Calculated properties

Calculations on hcp Li (uniaxial strain ε = -1.5% along [0001]) with revPBE+D3(BJ) yield an electronic density of states near the Fermi level (within about 0.2 eV) of 0.463 states/eV per atom, an average electron speed at the Fermi level of 7.574 10⁵ m/s, a direction-averaged Drude plasma frequency of 6.854 eV, an ab-plane unscreened plasma frequency of 6.794 eV, a c-axis unscreened plasma energy of 6.971 eV and a directionally averaged resistivity–mean free path product of 8.733 10⁻¹⁶ Ω m². In experiments on unstrained Li (Im-3m), the plasma energy is 6.4 eV (Drude fit to optical data) and the plasma energy is 6.4 eV (by fitting optical data).